formula; symmetry; theory; remark; result; measured
CaMg2N2; P-3m1; hybrid DFT (HSE06); -; calculated energy band gap 3.3 eV; band gap = 3.25 eV (powder, optical reflectance)
Y3Mg3ZnAl2; P-62m; DFT (r2SCAN); -; "spectral width of the hyperbolic regime 0.00 eV; mean imaginary part of the interband dielectric function from 800 to 2500 nm 39"; -
Ti2NbSnN; Cmcm; DFT (r2SCAN); -; "absorption cross section per particle volume (C_abs/V) for a small sphere immersed in water, 400 to 700 nm 15 μm²/μm³; absorption cross section per particle volume (C_abs/V) for a small sphere immersed in water, 700 to 1350 nm 5.1 μm²/μm³"; -
CaRh2RuO6; R3; DFT (r2SCAN); -; "average Ca Bader charge 1.59 e; average Rh Bader charge 1.35 e; average Ru Bader charge 1.84 e; average O Bader charge -1.02 e"; -
BaCuO2; Cmcm; DFT (r2SCAN); -; "Néel temperature 33 K; T_MFA 88 K; Weiss temperature θ_W 46 K; magnon bandwidth W 80 meV; maximum spin wave speed c_max 9.7 km s⁻¹"; -
SiH2; P21/m; r2SCAN+rVV10; -; formation enthalpy 0.0 eV per atom; -
Ag6InBi; P-6m2; DFT (r2SCAN); -; "spectral reflectance R(λ) at 450 nm 68 %; spectral reflectance R(λ) at 550 nm 66 %; spectral reflectance R(λ) at 633 nm 75 %; spectral reflectance R(λ) at 650 nm 76 %"; -
Nb2Mn3Ru; C2/m; DFT (r2SCAN); -; "V_zz(Nb) -2.00 ×10²¹ V/m²; η of the EFG at Nb 0.39; magnitude of C_Q(Nb) 15.5 MHz; position of the highest-frequency peak in the niobium NQR spectrum 2.55 MHz; V_zz(Ru) -1.14 ×10²¹ V/m²; η of the EFG at Ru 0.16"; -
Cs3Er2I9; P6_3/mmc; r2SCAN+rVV10; 4f levels left out; "calculated min. direct gap 3.00 eV; calculated band-gap energy (incl. SOC) 2.81 eV; calculated smallest direct gap including spin–orbit coupling (SOC) 2.81 eV"; -
Cs2SnTeS2; C2/m; r2SCAN+rVV10; -; "shortest Sn–S bond length 2.34 Å; shortest Sn–Te bond length 2.68 Å; shortest Cs–S bond length 3.38 Å"; -
cubic Laves phase DyAl2; -; DFT (r2SCAN); metallic, and in good metals electrons carry most of the heat; "carrier thermal conductivity at 300 K according to the Wiedemann–Franz law 19 W/(m K); Pugh's ductility index (B/G) 1.30; compressional wave velocity 5.43 km s⁻¹; speed of sound (transverse waves) 3.35 km s⁻¹; average elastic wave velocity v_m 3.69 km s⁻¹; Debye characteristic temperature 405 K; minimum phonon thermal conductivity 0.92 W/(m K)"; -
Fr3LaF6; C2/m; DFT (r2SCAN); -; "energy above hull (E_hull) 21 meV/atom; D_calc 5.70 g/cm³; energy of formation including the spin-orbit interaction -3.459 eV per atom"; -
MgAl2Se4; R-3m; r2SCAN+rVV10; -; average electron effective mass 0.21 m0; -
cubic perovskite CsEuF3; -; DFT (r2SCAN); -; "absorption cross section per particle volume (C_abs/V) for a small sphere immersed in water, 400 to 700 nm 6.5 μm²/μm³; absorption cross section per particle volume (C_abs/V) for a small sphere immersed in water, 700 to 1350 nm 0.57 μm²/μm³"; -
full-Heusler Rh2HfAl; -; DFT (r2SCAN); -; "wavelength of the dip in reflectivity 490 nm; reflectance R(λ_dip) 29 %"; -
Zn2SeS; R3m; DFT (r2SCAN); -; splitting of the top two valence bands 0.00 eV; -